First-principles data

- alpha-Fe: PBE D(E) averaged from about 0.2 eV below to about 0.2 eV above EF 0.961 states/eV per atom, average electron speed at the Fermi level 3.966 10⁵ m/s, spin polarization near EF 47.90 %, highest spin moment of any atom 2.205 μ_B [expt.: ordered moment 2.18 μB (for Fe, net of 3d and 4s parts, neutron diffraction)]
- Al4N6ScY (Cm): PBE (remark: doubtful: it includes the strain energy of another functional's geometry) formation energy from the elements -1.44 eV atom⁻¹
- Ca3O9Ti2Zr (P4/mmm): rigid-ion Morse (force field) elastic constant C44 90.61 GPa
- CuRuTaTi (F-43m), at 2 GPa: PBE D(E) averaged from about 0.2 eV below to about 0.2 eV above EF 0.791 states/eV per atom, average electron speed at the Fermi level 2.643 10⁵ m/s
- Cu4In3Sn (Pmm2), +2.4% uniaxial strain along [001]: r2SCAN unit cell dimension a 3.482 Å, unit-cell edge length b 4.070 Å, cell length c 10.04 Å, calculated density 8.369 g/cm^3, mean nearest-neighbour (NN) spacing 2.652 Å, minimum first-shell distance around Sn 2.771 Å
- rock-salt PSc (Fm-3m): PBEsol formation energy from the elements -1.59 eV atom⁻¹ [expt.: formation enthalpy -343 kJ/mol (298 K, Knudsen effusion at 1767-2209 K)]
- Al4MnTe8Zn (C2), +1% biaxial strain in the (001) plane: PW91 highest spin moment of any atom 4.538 μ_B
- BiAlO3 (R3m), +1.5% uniaxial strain along [11-20]: HSE06 calculated E_gap 3.71 eV
- In2WO6 (P42/mnm), +2% biaxial strain in the (001) plane: PBE volume 13.1 Å³ per atom
- simple cubic As: PBEsol volume 19.5 Å³ per atom [expt.: As (R-3m): volume 21.30 Å³/atom (4 K, diffraction)]
- Hf4Co7Ge6 (Im-3m), +1.2% biaxial strain in the (110) plane: PBE calculated E_gap 0.00 eV
- L10 NiFe (P4/mmm), -1.5% biaxial strain in the (001) plane: EAM (force field) E_strain 2.844 meV atom⁻¹, average of the two in-plane principal stresses (tension taken as positive) -3.121 GPa